When LuY3Cu4Mg12S20 [Pmm2] is calculated with DFT-r2SCAN, the magnetic moment per atom is 0.00 Bohr magnetons per atom.

We ran DFT-r2SCAN on MoSeS [P-6m2] and found that its bulk modulus K is 39 GPa.

When the Sr2Ta2O7(010) surface [Cmc21] is calculated with r²SCAN+rVV10, the surface energy per unit area is 0.68 J m⁻².

We ran r²SCAN+rVV10 on the NaMg2InTe4(102) surface [I-42m] and found that its E_vac − E_VBM is 5.48 eV.

We ran r²SCAN+rVV10 on the ZnBeS2(110) surface [I-42d] and found that its surface energy per unit area is 0.76 J m⁻².

When La2GaAlO6 [R-3] is calculated with HSEsol, the calculated smallest valence-to-conduction band separation at the same k-point is 5.85 eV, the calculated SOC-corrected band gap is 5.79 eV, the ρ is 7.09 g/cm^3 and the ΔE vs. competing phases is 5 meV atom⁻¹.

When K4Sc14S21 [C2/m] is calculated with DFT-r2SCAN, the surface energy of the most stable facet and termination is 0.30 J m⁻².

When BaPdSnS4 [I4/mcm] is calculated with DFT-r2SCAN, the atomic volume is 27.3 Å3/atom.

We ran DFT-PBEsol on alpha-PbO2-type GeO2 and found that its bulk modulus K is 240 GPa. Measurements on it find a bulk modulus of 256 GPa (powder, diamond-anvil X-ray diffraction).

When HfCl2 [P63/mmc] is calculated with r²SCAN+rVV10, the ρ is 6.66 g/cm^3, the ΔE vs. competing phases is 13 meV atom⁻¹ and the E_coh per atom is 4.98 eV per atom.

When the RuSi2(20-1) surface [C2/m] is calculated with DFT-r2SCAN, the workfunction is 5.10 eV.

When ZnAl2SnP4 [I-4] is calculated with the study of doping limits (r²SCAN, against HSE06's band edges), the p-type pinning level E_pin − E_VBM is 0.57 eV, the n-type pinning energy below the CBM is 0.46 eV and the min(n-type doping limit below CBM, p-type doping limit above VBM) is 0.46 eV.

We ran r²SCAN0 on Mg8WO4(SO4)7 [Cm] and found that its atomic volume is 11.2 Å3/atom.

We ran r²SCAN+rVV10 on Cs3TaTe4 [Pnma] and found that its magnetic moment per atom is 0.00 Bohr magnetons per atom.

We ran DFT-r2SCAN on the Co3NiSi4(101) surface [Pm] and found that its surface energy per unit area is 2.34 J m⁻².

When NaNbN2 [C2/c] is calculated with DFT-r2SCAN, the bulk modulus K is 109 GPa.

We ran DFT-r2SCAN on NaCd2GaTe4 [Pmn21] and found that its atomic volume is 35.0 Å3/atom.

When W35C37 [P-6m2] is calculated with DFT-r2SCAN, the calculated electronic band gap is 0.00 eV.

When Sr4Ru2O9 [P321] is calculated with DFT-HSE06, the calculated smallest valence-to-conduction band separation at the same k-point is 2.76 eV.

When a neutral vacancy on the bismuth sublattice (VBi) in skippenite (Bi2TeSe2) [R-3m] (Bi-rich) is calculated with r²SCAN+rVV10, the energy of formation is 2.81 eV.

When LiCd2GaTe4 [I-4] is calculated with DFT-HSE06, the calculated smallest valence-to-conduction band separation at the same k-point is 1.86 eV, the calculated SOC-corrected band gap is 1.56 eV, the ρ is 5.21 g/cm^3 and the ΔE vs. competing phases is 5 meV atom⁻¹.

We ran DFT-r2SCAN on the (3-2-12) surface of Sc7O3N4 [R3] and found that its surface energy per unit area is 1.41 J m⁻².

We ran DFT-r2SCAN on the (310) surface of Pt8Al [C2/m] and found that its surface energy per unit area is 1.91 J m⁻².

We ran DFT-r2SCAN on TiNiPd2 [Cmcm] and found that its ρ is 9.65 g/cm^3, its ΔE vs. competing phases is 57 meV atom⁻¹, its E_coh per atom is 4.92 eV per atom and its Fermi-level density of states is 0.23 per eV per atom.

When La3Fe2Sb6 [Cmme] is calculated with DFT-r2SCAN, the E_f is -0.80 eV per atom.

We ran r²SCAN+U on V3O7 [P21/c] and found that its shear modulus μ is 38 GPa and its modulus of elasticity is 94 GPa.

We ran optB86b-vdW on Bi2Te3 [Pnma] and found that its E_f is -0.17 eV per atom. In experiments on Bi2Te3 (R-3m), the formation enthalpy is -77.4 kJ/mol (298 K).

When CuSb [P63/mmc] is calculated with DFT-r2SCAN, the magnetic moment per atom is 0.00 Bohr magnetons per atom.

When La3Cu5 [Cmcm] is calculated with DFT-r2SCAN, the ρ is 7.00 g/cm^3, the ΔE vs. competing phases is 9 meV atom⁻¹, the E_coh per atom is 4.09 eV per atom and the Fermi-level density of states is 0.71 per eV per atom.

When the TiW4C5(0001) surface [R-3m] is calculated with DFT-r2SCAN, the workfunction is 3.15 eV.

When La3Ga3Al2HfO14 [P321] is calculated with DFT-r2SCAN, the ρ is 5.93 g/cm^3, the ΔE vs. competing phases is 24 meV atom⁻¹ and the E_coh per atom is 6.35 eV per atom.

When Cs3P7 [P41] is calculated with the study of doping limits (r²SCAN, against HSE06's band edges), the n-type pinning energy below the CBM is 0.56 eV.